First-principles data

| Crystal | Symmetry | System | Functional | Remark | Result | observed |
|---|---|---|---|---|---|---|
| Sn₉Si₂C | P3m1, no. 156 | - | PBEsol+D3(BJ) | - | computed electronic band gap 0.00 eV | - |
| Ca2NdRuO6 | Fm-3m | - | DFT-r2SCAN | doubtful: the cell isn't fully relaxed | DOS near EF (about ±0.2 eV) 0.895 states/eV per atom; spin polarization ratio near the Fermi energy 20.20 %; largest local magnetic moment (spin contribution) 2.357 Bohr magnetons | - |
| Hf2PbC | P63/mmc | - | OFR2 | - | volume 17.6 A^3/atom | - |
| LiNbO3-type ZnTiO₃ | R3c, no. 161 | - | DFT-HSE06 | - | crystal density 5.217 g/cm3; average nearest-neighbor distance 1.887 Å | ZnTiO3 (R-3): density 5.12 g/cm³ (298 K) |
| C₂H₃N | P2₁/c, no. 14 | at 3 GPa | HSE06+D3(BJ) | without LO-TO splitting | highest optical phonon frequency at Γ 3184 cm-1 | C2H3N (P21/c) at ambient pressure: highest zone-centre phonon 3000 cm⁻¹ (81 K, infrared transmission) |
| TaMo3Ru10Co2 | I4/mmm | at 5 GPa | DFT-PBEsol | - | DOS near EF (about ±0.4 eV) 0.962 states/eV per atom | - |
| YTi₃N₄ | P6₃/mmc, no. 194 | - | PET-OMAD-S (machine-learned potential) | - | bulk elastic modulus 233 GPa | - |
| CrB-type ScSi | Cmcm | +2% biaxial strain in the (100) plane | WC | - | volume 18.2 A^3/atom | - |